- PdNi (space group C2/m): MEAM (force field) bulk modulus 188 GPa
- ZrNi3Si2 (space group P6/mmm, #191), substitutional Hf impurity at the Zr site (HfZr), sublattice concentration 1/6: PBEsol+DMFT largest lasting moment of a d shell in the paramagnet 0.125 μB, largest instantaneous moment of a d shell 1.000 μB
- (101) AcZnAsO surface (space group P4/nmm, #129), film thickness 7.6 Å: HSE06 electron affinity 1.5 eV
- ZrIBr2 (space group Cmcm), S substituting for Br, 1 in 16: r²SCAN+D3(BJ) lattice constant a 11.77 Å, lattice constant b 7.233 Å, lattice constant c 6.350 Å, mean distance from the doped site to its 2 nearest neighbours 2.433 Å, change in volume per atom -0.100 %
- ordered Ba0.75Sr0.25O2 (space group Immm, #71): PBEsol electron effective mass 0.60 m_e
- (100) Sr2Pd2Ag surface (space group P4/mbm, #127), film thickness 14.8 Å: LDA density of states within about 0.2 eV of the Fermi level 0.425 states/eV per atom
- BiPO4 (space group Cmcm, #63): HSE06 lattice constant a 6.998 Å, lattice constant b 6.438 Å, lattice constant c 7.240 Å, density 6.189 g/cm³, mean distance to the nearest neighbour 1.671 Å, shortest distance between two atoms 1.526 Å [expt.: BiPO4 (P21/m): density 6.323 g/cm³]
- YCoSb2 (space group P4/nmm, #129): LDA magnetic moment 0.2 μB/atom
- MgCd3S3Te (space group Cm), neutral Cd vacancy (site 5 of 6), 32-atom cell: r²SCAN+D4 calculated widest gap near the Fermi level 1.417 eV, calculated gap between filled and empty levels 0.000 eV
- (100) ScTa2Ru surface (space group Immm, #71), film thickness 9.5 Å: PBEsol density of states within about 0.2 eV of the Fermi level 1.037 states/eV per atom
- (110) δ-LiAlO2 surface, film thickness 5.5 Å: SCAN+rVV10 (remark: doubtful: it includes the strain energy of another functional's geometry) surface energy 2.3 J/m2
- (110) ordered Hf0.5Zr0.375Ti0.125 surface (space group Pmn21, #31), film thickness 10.6 Å: r2SCAN mean distance to the nearest neighbour 2.980 Å, distance between the film's outermost nuclei 9.096 Å, shortest distance between two atoms 2.866 Å
- MgMnVP2O8F2 (space group P-1, #2), neutral F vacancy (Vac_F), 30-atom simulation cell, with respect to the elemental phases: HSE06 (remark: doubtful: it includes the strain energy of another functional's geometry) formation energy 3.7 eV
- ordered Ge0.25Si0.75 (space group P-4m2, #115), substitutional In impurity at the Ge site (InGe) (site 1 of 2), sublattice concentration 1/12: PET-OMat-S (machine-learned potential) substitution energy 1.2 eV
- C54 TiSi2 (space group Fddd, #70), substitutional Be impurity at the Si site (BeSi), sublattice concentration 1/24: r2SCAN lattice constant a 4.772 Å, lattice constant b 8.207 Å, lattice constant c 8.532 Å, mean distance from the doped site to its 10 nearest neighbours 2.623 Å, change in volume per atom -0.253 %
- K2In3 (space group I4/mmm, #139): PET-OMat-S (machine-learned potential) highest zone-centre vibration of the computed cell 187.3 cm⁻¹
- ScCu2Si2 (space group I4/mmm, #139), neutral Cu vacancy (VCu), 25-atom simulation cell, with respect to the elemental phases: PBEsol formation energy 1.0 eV
- Sc5Ag4Sn (space group P4/mmm, #123): PET-MAD-S 1.6 (machine-learned potential) volume 21 Å³/atom
- PtNiSi (space group P4/nmm, #129): PBEsol density of states within about 0.2 eV of the Fermi level 0.115 states/eV per atom, shear modulus (Hill average) 74.60 GPa, Young's modulus (Hill average) 202.4 GPa, elastic constant C11 299.3 GPa, elastic constant C12 202.2 GPa, elastic constant C13 180.1 GPa
- W3MoS2Te6 (space group Pmm2, #25), neutral S vacancy (VS), 24-atom simulation cell, with respect to the elemental phases: rev-vdW-DF2 (remark: doubtful: it includes the strain energy of another functional's geometry) formation energy 3.7 eV
- scheelite-type ZrGeO4: PBEsol volume 10 Å³/atom [expt.: volume 10.41 Å³/atom (diffraction)]
- Be4FeSi (space group F-43m, #216), substitutional Re impurity at the Fe site (ReFe), sublattice concentration 1/8: MS2 (remark: doubtful: it includes the strain energy of another functional's geometry) substitution energy 0.5 eV
- Sc3C (space group Immm, #71): r2SCAN elastic Debye temperature 493.0 K
- SrSbAsO6 (space group P312, #149), neutral As self-interstitial (As_i), 27-atom supercell: DD-r²SCANH calculated widest gap near the Fermi level 3.117 eV, calculated gap between filled and empty levels 3.117 eV, net spin moment of the cell 1 μB, largest spin moment on one atom 0.157 μB